Computed values

Compound	Symmetry	Method	Remark	Result	observed
Fe2Ni3	C2/m	r2SCAN+rVV10	-	largest local moment 3.02 Bohr magnetons; volume magnetization μ0M 1.69 T; magnitude of the spin polarisation P at the Fermi energy 59 %; energy advantage of parallel spin alignment over the best alternative arrangement 88 meV per magnetic atom	Fe0.4Ni0.6 (alloy, Fm-3m): saturation moment per atom = 1.45 μB
UWO5	P2221	r2SCAN	-	largest local moment 1.29 Bohr magnetons; volume magnetization μ0M 0.00 T; energy advantage of parallel spin alignment over the best alternative arrangement -31 meV per magnetic atom	-
CrNb4S8	P63/mmc, no. 194	r2SCAN	-	largest local moment 2.69 Bohr magnetons; volume magnetization μ0M 0.00 T; magnitude of the spin polarisation P at the Fermi energy 0.00 %; energy advantage of parallel spin alignment over the best alternative arrangement -11 meV per magnetic atom	ordered moment = 1.5 μB (for Cr, 4.2 K)
Gd2HfN3	P-3m1	r2SCAN	the magnetic order is undecided	largest local moment 6.91 Bohr magnetons; volume magnetization μ0M 0.00 T; magnitude of the spin polarisation P at the Fermi energy 0.00 %; energy advantage of parallel spin alignment over the best alternative arrangement -3 meV per magnetic atom	-
Cu7RuV8O32	P1, no. 1	HSE06+D3	the magnetic order is undecided	largest local moment 1.49 Bohr magnetons; volume magnetization μ0M 0.07 T; energy advantage of parallel spin alignment over the best alternative arrangement -1 meV per magnetic atom	-
KNaGdNbO5	P4/nmm, no. 129	r2SCAN	the magnetic order is undecided	largest local moment 6.90 Bohr magnetons; volume magnetization μ0M 0.62 T; energy advantage of parallel spin alignment over the best alternative arrangement -1 meV per magnetic atom	-
Ca5Ru19P12	P-62m	r2SCAN	the magnetic order is undecided	largest local moment 0.25 Bohr magnetons; volume magnetization μ0M 0.01 T; magnitude of the spin polarisation P at the Fermi energy 4 %; energy advantage of parallel spin alignment over the best alternative arrangement -1 meV per magnetic atom	-
Fe7Ti3O15	R-3	r2SCAN	the magnetic order is undecided	largest local moment 3.72 Bohr magnetons; volume magnetization μ0M 0.55 T; energy advantage of parallel spin alignment over the best alternative arrangement -183 meV per magnetic atom	-
Cd2FeI6	P-31m, no. 162	r2SCAN+rVV10	-	largest local moment 3.56 Bohr magnetons; volume magnetization μ0M 0.00 T	-
NiCoCr4S8	F-43m, no. 216	r2SCAN	-	largest local moment 2.67 Bohr magnetons; volume magnetization μ0M 0.34 T	-
Sr7CaMn4Fe4O24	R3m, no. 160	r2SCAN	-	largest local moment 3.19 Bohr magnetons; volume magnetization μ0M 0.58 T; magnitude of the spin polarisation P at the Fermi energy 100 %; energy advantage of parallel spin alignment over the best alternative arrangement -33 meV per magnetic atom	-
Hf6CoGa2	P-62m	r2SCAN	the magnetic order is undecided	largest local moment 0.08 Bohr magnetons; volume magnetization μ0M 0.02 T	-
Bi7V8WO32	P1, no. 1	r2SCAN	-	largest local moment 1.23 Bohr magnetons; volume magnetization μ0M 0.00 T; energy advantage of parallel spin alignment over the best alternative arrangement -5 meV per magnetic atom	-
Fe9O10	P-1, no. 2	r2SCAN+U+rVV10	-	largest local moment 3.94 Bohr magnetons; volume magnetization μ0M 0.00 T; energy advantage of parallel spin alignment over the best alternative arrangement -51 meV per magnetic atom	Fe0.9O (alloy, Fm-3m): saturation magnetisation = 0.276 T (low temperature, anomalous ferromagnetic-like off-stoichiometric sputtered film, antiferromagnetic in bulk, SQUID magnetometry)
BaMn2O3	Immm	PBEsol	-	largest local moment 3.61 Bohr magnetons; volume magnetization μ0M 0.00 T; energy advantage of parallel spin alignment over the best alternative arrangement -223 meV per magnetic atom	ordered moment = 4.7 μB (for Mn, roughly, at 3 K, by neutron diffraction, on a powder)
Ce3HgO	Pm-3m, no. 221	r2SCAN+rVV10	-	largest local moment 0.87 Bohr magnetons; volume magnetization μ0M 0.00 T; magnitude of the spin polarisation P at the Fermi energy 0.00 %; energy advantage of parallel spin alignment over the best alternative arrangement -16 meV per magnetic atom	-
CrAlSi	I4mm, no. 107	r2SCAN	the magnetic order is undecided	largest local moment 1.28 Bohr magnetons; volume magnetization μ0M 0.00 T; magnitude of the spin polarisation P at the Fermi energy 0.00 %; energy advantage of parallel spin alignment over the best alternative arrangement -2 meV per magnetic atom	-
CoSn2	I4/mcm	r2SCAN	-	largest local moment 0.59 Bohr magnetons; volume magnetization μ0M 0.00 T; magnitude of the spin polarisation P at the Fermi energy 0.00 %; energy advantage of parallel spin alignment over the best alternative arrangement -18 meV per magnetic atom	-
Mn2Al	I4/mmm	r2SCAN	-	largest local moment 3.12 Bohr magnetons; volume magnetization μ0M 0.00 T; magnitude of the spin polarisation P at the Fermi energy 0.00 %; energy advantage of parallel spin alignment over the best alternative arrangement -41 meV per magnetic atom	-
WAg8Ge7Si8P24	Cm, no. 8	r2SCAN	the magnetic order is undecided	largest local moment 0.25 Bohr magnetons; volume magnetization μ0M 0.00 T; magnitude of the spin polarisation P at the Fermi energy 0.00 %; energy advantage of parallel spin alignment over the best alternative arrangement -4 meV per magnetic atom	-
2H-NbSe2	P63/mmc	r2SCAN+rVV10	the magnetic order is undecided	largest local moment 0.52 Bohr magnetons; volume magnetization μ0M 0.15 T; magnitude of the spin polarisation P at the Fermi energy 62 %; energy advantage of parallel spin alignment over the best alternative arrangement 3 meV per magnetic atom	-
Tb2Co2Ni15	R-3m	r2SCAN	4f moments left out	largest local moment 1.98 Bohr magnetons; volume magnetization μ0M 0.56 T; magnitude of the spin polarisation P at the Fermi energy 71 %; energy advantage of parallel spin alignment over the best alternative arrangement 22 meV per magnetic atom	-
Fe4Co5Ge	C2/m, no. 12	r2SCAN	-	largest local moment 3.13 Bohr magnetons; volume magnetization μ0M 2.09 T; magnitude of the spin polarisation P at the Fermi energy 19 %; energy advantage of parallel spin alignment over the best alternative arrangement 161 meV per magnetic atom	-
Sc6F	P-31m, no. 162	r2SCAN	the magnetic order is undecided	largest local moment 0.15 Bohr magnetons; volume magnetization μ0M 0.19 T; magnitude of the spin polarisation P at the Fermi energy 38 %; energy advantage of parallel spin alignment over the best alternative arrangement 0.0 meV per magnetic atom	-